Simulation summary

## tetragonal manganese(II) nitride (I4/mmm, #139)
PBE results
largest atomic moment: 2.64 μB
magnetisation: 0.00 T
size of the spin polarisation at Fermi level: 0.0 %
lead of parallel spins over the best other order: -174 meV per magnetic atom
measured: ordered moment 3.4 μB (for Mn, 11 K, neutron powder diffraction)

## hexagonal AlSiSr (P6$_3$/mmc, #194)
r2SCAN results
calculated band gap: 0.00 eV
measured: AlSiSr (phase not stated): band gap 0 eV (a metal, no gap)

## orthorhombic cesium metavanadate (Pbcm, #57)
r2SCAN+rVV10 results
energy of formation: -2.59 eV per atom

## cubic potassium astatide (Pm$\bar{3}$m, #221)
HSE06 results
calculated least direct gap: 3.63 eV

## orthorhombic FMoO (Pmn2$_1$, #31)
r2SCAN+U results
net moment: 0.00 μB per atom

## KPbI3F2 (I4mm)
r2SCAN results
calculated band gap: 1.54 eV

## orthorhombic F$_2$Hg$_4$Se (Fmm2, #42), start: r²SCAN
G0W0@r2SCAN results
least direct gap by G0W0 from r2SCAN: 2.04 eV
excess of the least direct gap over the band gap by G0W0 from r2SCAN: 0.10 eV

## CaLaAl2 (Ama2)
r2SCAN results
energy of formation: -0.34 eV per atom

## trigonal BaEuSi$_2$Zn$_2$ (P$\bar{3}$m1, #164)
r2SCAN results
remark: the magnetic order is undecided
net moment: 0.00 μB per atom

## TiFe2Ir (F-43m)
r2SCAN results
net moment: 1.25 μB per atom

## hexagonal titanium trichloride (P$\bar{6}$2c, #190)
r2SCAN+rVV10 results
volume: 22.4 Å³ per atom
measured: TiCl3 (R-3): volume 24.04 Å³/atom (diffraction)

## orthorhombic B$_8$Mn$_3$Mo$_3$ (Pmm2, #25)
r2SCAN results
volume: 8.9 Å³ per atom

## Cl2O4 (P21/m)
HSE06 results
calculated band gap: 4.67 eV

## Gd6PdAl2 (Immm)
r2SCAN results
density: 7.34 g/cm³
energy above competing phases: 63 meV/atom
cohesive energy: 4.30 eV/atom
states at Fermi level: 0.72 per eV per atom

## orthorhombic NbO$_4$Rh (Cmmm, #65)
HSE06 results
calculated band gap: 0.77 eV

## orthorhombic LuRhSe$_3$ (Pnma, #62)
HSE06 results
calculated band gap: 0.92 eV

## Eu2O2(CO3) (Cmcm)
r2SCAN results
calculated least direct gap: 0.31 eV

## CsUF6 (R-3)
r2SCAN results
remark: the magnetic order is undecided
largest atomic moment: 0.87 μB
magnetisation: 0.08 T
lead of parallel spins over the best other order: 0.0 meV per magnetic atom

## orthorhombic AsCsO$_4$Pb (Pnma, #62), compare: structure
PBEsol against the same structure results
energy in PBEsol above the lower structure in its try's report: 14 meV per atom

## rhombohedral C$_2$LuTa (R$\bar{3}$m, #166)
PBE results
net moment: 0.00 μB per atom

## monoclinic B$_2$BiLuO$_6$ (P2$_1$, #4)
r2SCAN results
density: 7.19 g/cm³
cohesive energy: 6.23 eV/atom

## triclinic niobium oxide dibromide (P$\bar{1}$, #2)
r2SCAN+rVV10 results
energy of formation: -1.78 eV per atom

## monoclinic chloryl fluoride (Cc, #9)
r2SCAN results
net moment: 0.00 μB per atom

## Al3B2P5O20 (P1)
r2SCAN results
volume: 12.9 Å³ per atom